Computed values

CrOCl2 (Immm, #71) / r2SCAN+U+rVV10 / volume 18 Å³/atom
CaPb2I6 (I-4m2, #119) / rev-vdW-DF2 / volume 47 Å³/atom
TlSn2I5 (I4/mcm, #140) / r2SCAN+rVV10 / volume 37 Å³/atom
NiFe2As2Te4 (P21/c, #14) / r2SCAN+rVV10 / volume 19 Å³/atom
RbPaO3 (Fd-3m) / r2SCAN+rVV10 / volume 19 Å³/atom
BeO (P42/mnm, #136) / r2SCAN+rVV10 / volume 7 Å³/atom [observed: volume 6.97 Å³/atom (diffraction)]
body-centered tetragonal ZnO / r²SCAN / volume 12 Å³/atom [observed: ZnO (P63mc): volume 11.90 Å³/atom (293 K, diffraction)]
ThNi2Ge2 (I4/mmm, #139) / r2SCAN+rVV10 / volume 17 Å³/atom
SrAl2GeO6 (C2/c, #15) / r²SCAN / volume 12 Å³/atom
YRhSi3 (I4mm, #107) / r²SCAN / volume 17 Å³/atom
CsAu5Sn4 (P-3m1, #164) / GGA-PBE / volume 27 Å³/atom
TbAuGe (P63mc, #186) / r²SCAN / volume 21 Å³/atom